{"formula": "Cs2LiNbS4", "sg": "Fddd", "xc": "r2SCAN+rVV10", "atomic volume [A^3/atom]": 32, "lab value": "Cs2LiNbS4 (P-1): volume 30.37 Å³/atom (diffraction)"}
{"formula": "CoO2", "sg": "P-4m2", "xc": "r2SCAN+U+rVV10", "atomic volume [A^3/atom]": 12, "lab value": "CoO2 (Cm): volume 10.12 Å³/atom (diffraction)"}
{"formula": "NiB", "sg": "Fm-3m", "xc": "PBE", "atomic volume [A^3/atom]": 9, "lab value": "NiB (Cmcm): volume 8.02 Å³/atom (diffraction)"}
{"formula": "SnCrKS4", "sg": "Pm, monoclinic", "xc": "r²SCAN", "atomic volume [A^3/atom]": 25}
{"formula": "FeMnMgF6", "sg": "P-42_1m, tetragonal", "xc": "r2SCAN+U", "atomic volume [A^3/atom]": 12}
{"formula": "BaZn5", "sg": "Cmcm", "case": "no spin", "xc": "r²SCAN", "atomic volume [A^3/atom]": 20}
{"formula": "C5H5NBrCl", "sg": "P2_1/m, monoclinic", "xc": "r2SCAN+rVV10", "atomic volume [A^3/atom]": 12, "lab value": "volume 12.97 Å³/atom (295 K, diffraction)"}
{"formula": "CdAuGd", "sg": "P-62m, hexagonal", "xc": "r²SCAN", "atomic volume [A^3/atom]": 23}
{"formula": "KHg2(SO3)Cl3", "sg": "Cmc21", "xc": "r2SCAN+rVV10", "atomic volume [A^3/atom]": 21}
{"formula": "Al2B3O6N", "sg": "R3m, rhombohedral", "xc": "r²SCAN", "atomic volume [A^3/atom]": 8}
{"formula": "GaNiFe2 inverse Heusler alloy", "xc": "r²SCAN", "atomic volume [A^3/atom]": 12, "lab value": "GaNiFe2 (Fm-3m): volume 12.07 Å³/atom (diffraction)"}
{"formula": "CaMnFe2O6", "sg": "Amm2", "xc": "r2SCAN+U", "atomic volume [A^3/atom]": 13}